zircon-type TbPO4: theory against experiment

Volume
- experiment: 12.13 Å³/atom (diffraction)
- experiment: 12.19 Å³/atom (diffraction)
- calculated, revPBE+D3: 12.2 Å³/atom
- calculated, rev-vdW-DF2: 12.16 Å³/atom
- calculated, rVV10: 12.43 Å³/atom
- calculated, DFT-PBE: 12.43 Å³/atom
- calculated, DFT-r2SCAN: 12.07 Å³/atom
- calculated, HSE06+D3: 11.85 Å³/atom
- calculated, MS2: 11.97 Å³/atom
- calculated, DFT (LDA): 11.65 Å³/atom
- calculated, LAK: 12.23 Å³/atom
- calculated, r2SCANh: 12.01 Å³/atom
- calculated, DFT-HSE06: 12.12 Å³/atom
- calculated, PBE0: 12.11 Å³/atom
- calculated, vdW-DF-cx: 12.06 Å³/atom
- calculated, DFT-PBEsol: 12.01 Å³/atom